Simulation summary

formula  symmetry  system  functional  result  lab value
Li4BiCo3O8  C2/m, monoclinic  -  DFT (r2SCAN)  highest spin magnetic moment among all atomic sites 2.870 μB  -
SiC (silicon carbide)  P-6m2, hexagonal  (0001)-plane biaxial strain: +2.4%  GFN1-xTB (tight binding)  V/N 16.5 Å^3/atom  unstrained SiC (R3m): volume 10.35 Å³/atom (diffraction)
LaAgTa2O7  I-4m2, tetragonal  +1% strain applied along the [110] axis  PET-MAD-S 1.6 (machine-learned potential)  V/N 14.7 Å^3/atom  -
Fe2PtNi5  P4/mmm, tetragonal  -0.5% strain applied along the [001] axis  DFT (PBE)  D(E) averaged from about 0.2 eV below to about 0.2 eV above EF 0.740 states/eV per atom; spin polarization ratio near the Fermi energy -60.33 %; highest spin magnetic moment among all atomic sites 3.025 μB  -
ordered Hf0.25Ti0.75O2  Cm, monoclinic  (010)-plane biaxial strain: +1.2%  DFT (PBEsol)  harmonic mean of the directional hole effective masses 3.284 m₀; strain energy 3.453 meV atom⁻¹; mean in-plane stress (negative in compression) 3.840 GPa  -
ordered Sc0.8Al0.2N  Immm, orthorhombic  under biaxial strain of +4.5% in the (001) plane, other dimensions fixed  MACE-MPA-0 (machine-learned potential)  strain energy 64.59 meV atom⁻¹; mean in-plane stress (negative in compression) 19.25 GPa  -
ordered BiTa0.5Nb0.5O4  Pm, monoclinic  +1.5% strain applied along the [100] axis  DFT (PBEsol)  V/N 14.1 Å^3/atom  -
CoCu  P-6m2, hexagonal  +0.8% strain applied along the [11-20] axis  PET-OMat-S (machine-learned potential)  V/N 11.4 Å^3/atom  -
cubic barium stannate  -  initialized in the P4mm phase  MACE-MPA-0+D3(BJ) (machine-learned potential)  formation energy per atom -2.46 eV atom⁻¹  -
TaVP2  Pmm2, orthorhombic  -  DFT (PBEsol)  crystallographic density Dx 8.563 g/cm³; nearest-neighbor distance averaged over all atoms 2.422 Å; a-axis lattice constant 3.191 Å; lattice parameter b 3.231 Å; c 5.528 Å; ⟨d⟩ from the V site to its 6 NNs 2.409 Å  -
ordered Rb0.5Li0.5TaO3  Pmm2, orthorhombic  -  DFT (PBEsol)  V/N 12.8 Å^3/atom  -
Na2TeCl3Br3  R3m  -  DFT (PBEsol)  formation energy per atom -1.06 eV atom⁻¹  -